{"formula": "tetragonal CaCs₂H₄", "sg": "I4/mmm, #139", "xc": "HSE06", "mean electron mass [m_e]": 0.61}
{"formula": "cubic GaFe₄Sc", "sg": "F4̄3m, #216", "case": "Sc-site Nb (NbSc), 1/4 substitution", "xc": "PET-OMat-S (machine-learned potential)", "substitution energy [eV]": 0.1}
{"formula": "CdGeN₂", "case": "film, in (010) orientation,, approximately 14 Å thick, indexed in the ordered unit cell, with Zn on the outermost Cd sites", "xc": "r2SCAN", "electron affinity [eV]": 4.9}
{"formula": "orthorhombic Ni₂Y₅As", "sg": "Fmmm, #69", "case": "neutral vacancy on the As sublattice (VAs), 32-site supercell, all Δμ = 0 relative to the elemental phases", "xc": "PBEsol", "defect formation energy [eV]": 3.8}
{"formula": "orthorhombic CoRu₅MoW", "sg": "Amm2, #38", "xc": "r2SCAN", "density of states within about 0.4 eV of the Fermi level [states/eV per atom]": 0.868}
{"formula": "Zr4N3", "sg": "C2/m", "case": "neutral H interstitial, 42-atom cell, Zr-rich", "xc": "HSE06", "remark": "doubtful: it includes the strain energy of another functional's geometry", "defect formation energy [eV]": -0.5}
{"formula": "tetragonal Ni₄Pt₅", "sg": "I4/mmm, #139", "case": "(110) surface, thickness t = 22.7 Å", "xc": "PBEsol", "density of states within about 0.2 eV of the Fermi level [states/eV per atom]": 1.586, "spin polarisation near the Fermi level [%]": -46.68, "largest spin moment on one atom [μB]": 0.782}
{"formula": "trigonal SnHfS₄", "sg": "P3m1, #156", "case": "Hf-site La (LaHf) (site 1 of 2), 1/6 substitution", "xc": "HSE06+D3(BJ)", "remark": "doubtful", "theoretical widest gap near the Fermi level [eV]": 0.645, "net spin moment of the cell [μB]": 1}
{"formula": "monoclinic PtHf₂Se₄TeS", "sg": "Cm, #8", "xc": "B3LYP", "theoretical band gap [eV]": 1.3}
{"formula": "ScCoSn4", "sg": "Fmmm", "xc": "HSE12s", "density of states within about 0.4 eV of the Fermi level [states/eV per atom]": 0.369}
{"formula": "Ag₄PdMg₅", "case": "film, in (101) orientation,, slab thickness ca. 13 Å, Miller indices {510} referred to the underlying cubic lattice", "xc": "PBEsol", "density of states within about 0.2 eV of the Fermi level [states/eV per atom]": 0.325}
{"formula": "monoclinic ordered Mg₀.₅Cd₀.₂₅Zn₀.₂₅Se", "sg": "Cm, #8", "xc": "MACE-MPA-0 (machine-learned potential)", "bulk modulus [GPa]": 46}
{"formula": "hexagonal AlZr₆As₂", "sg": "P6̄2m, #189", "xc": "PBEsol", "density of states within about 0.2 eV of the Fermi level [states/eV per atom]": 0.366, "shear modulus (Hill average) [GPa]": 66.81, "Young's modulus (Hill average) [GPa]": 170.4, "elastic constant C11 [GPa]": 220.5, "elastic constant C12 [GPa]": 92.67, "elastic constant C13 [GPa]": 85.98}
{"formula": "orthorhombic NiNbGe", "sg": "Pnma, #62", "case": "(100) surface, thickness t = 12.5 Å", "xc": "HSE03", "density of states within about 0.2 eV of the Fermi level [states/eV per atom]": 0.636}
{"formula": "monoclinic Bi₂In₃Ca", "sg": "C2/c, #15", "case": "(100) surface, thickness t = 10.6 Å", "xc": "HSE06", "work function [eV]": 4.1}
{"formula": "hexagonal CuTi₆Te₂", "sg": "P6̄2m, #189", "case": "(101̄0) surface, thickness t = 6.1 Å", "xc": "PBEsol", "surface energy [J/m2]": 1.5}
{"formula": "AlCu₄Sc₅", "case": "film, in (101) orientation,, ~13 Å thick ({510} of the parent cubic lattice), outermost Cu replaced by Pd", "xc": "r2SCAN", "density of states within about 0.2 eV of the Fermi level [states/eV per atom]": 0.645, "spin polarisation near the Fermi level [%]": 7.01, "largest spin moment on one atom [μB]": 0.357}
{"formula": "tetragonal NiPd₃", "sg": "I4/mmm, #139", "xc": "PBEsol", "longitudinal speed of sound in a polycrystal [km/s]": 5.070, "transverse speed of sound in a polycrystal [km/s]": 2.431, "elastic Debye temperature [K]": 340.4}
{"formula": "Cu4Zn2SnGeSe8", "sg": "Amm2", "xc": "LAK", "remark": "doubtful: it includes the strain energy of another functional's geometry", "energy of formation [eV/atom]": -0.5}
{"formula": "orthorhombic AlCu₂TeSe₂", "sg": "Cmc2₁, #36", "case": "(100) surface, thickness t = 11.8 Å", "xc": "PBEsol", "surface energy [J/m2]": 0.4}
{"formula": "SrSnO3", "sg": "C2221", "case": "N substituting for O (site 1 of 4), 1 in 24", "xc": "r²SCAN50", "theoretical gap between filled and empty levels [eV]": 5.512, "net spin moment of the cell [μB]": 1, "largest spin moment on one atom [μB]": 0.758}
{"formula": "hexagonal AlCo₄Y", "sg": "P6̄m2, #187", "xc": "r2SCAN", "density of states within about 0.4 eV of the Fermi level [states/eV per atom]": 0.765, "spin polarisation near the Fermi level [%]": -49.24, "largest spin moment on one atom [μB]": 1.807, "expt.": "AlCo4Y (alloy, P6/mmm): ordered moment = 1 μB (for Co, 2 K, powder neutron diffraction)"}
{"formula": "tetragonal Ga₂InPtLa", "sg": "P4/nmm, #129", "xc": "r2SCAN", "density of states within about 0.4 eV of the Fermi level [states/eV per atom]": 0.417}
{"formula": "monoclinic Ir₂Ca₃Si₄", "sg": "C2/m, #12", "case": "neutral native Ir interstitial (Irᵢ), 27-atom simulation cell", "xc": "PBEsol", "density of states within about 0.4 eV of the Fermi level [states/eV per atom]": 0.374}
{"formula": "hexagonal RuI₃", "sg": "P6₃/mcm, #193", "case": "Ru-site Mn (MnRu), 1/6 substitution", "xc": "r²SCAN+rVV10", "remark": "doubtful: the cells may be in different spin or electronic states, so their differences needn't come from the stated change", "density of states within about 0.4 eV of the Fermi level [states/eV per atom]": 0.632}
{"formula": "monoclinic Y₆SiS₅", "sg": "C2/m, #12", "xc": "HSE06", "density of states within about 0.4 eV of the Fermi level [states/eV per atom]": 0.321}
{"formula": "Y2IrRh3Ge4", "sg": "P-4m2", "case": "neutral Ir interstitial, 30-atom cell", "xc": "r²SCAN-L", "density of states within about 0.4 eV of the Fermi level [states/eV per atom]": 0.441}
{"formula": "Li2SrSe2", "sg": "P-3m1", "xc": "HSE06", "theoretical smallest direct gap [eV]": 4.121}
{"formula": "TaSn2PtSe8", "sg": "Pm", "case": "neutral Se vacancy (site 6 of 8), 36-atom cell", "xc": "r²SCAN+D3(BJ)", "mean outward shift of the defect site's first shell of neighbours [Å]": 0.233, "largest shift of a host atom [Å]": 0.305}
{"formula": "hexagonal AlNb₂TaB₈", "sg": "P6/mmm, #191", "case": "Ta-site W (WTa), 1/4 substitution", "xc": "AM05", "remark": "doubtful: it includes the strain energy of another functional's geometry", "substitution energy [eV]": 1.7}
{"formula": "orthorhombic Cu₆Pd₅Fe", "sg": "Immm, #71", "case": "(001) surface, thickness t = 17.2 Å", "xc": "WC", "net moment [μB/atom]": 0.3}
{"formula": "rhombohedral AlTi₂C", "sg": "R3m, #160", "case": "(112̄0) surface, thickness t = 7.6 Å", "xc": "LDA", "density of states within about 0.2 eV of the Fermi level [states/eV per atom]": 0.805}